DFT results

LAK predicts that tetragonal lithium metaniobate (space group P4mm) has a V/N of 13 Å³/atom. Measurements on LiNbO3 (R3c) find a volume of 10.62 Å³/atom (293 K, diffraction). PET-OMat-S (machine-learned potential) predicts that monoclinic calcium cadmium antimonide (Ca3Cd2Sb4) (space group C2/m) (remark: without LO-TO splitting) has an ω_max(Γ) of 178 cm^-1. DFT-PBEsol gives monoclinic Mg-Hg-Rh-Ni compound MgHg3RhNi (space group C2/m) a longitudinal sound velocity vl (polycrystalline) of 3.735 km s⁻¹, a polycrystalline shear wave velocity of 1.966 km s⁻¹ and a Debye temperature from elastic constants of 242.8 K. DFT-HSE06 gives tetragonal Co-Pd-Sn compound CoPdSn4 (space group P4/mmm) a calculated energy band gap of 0.0 eV.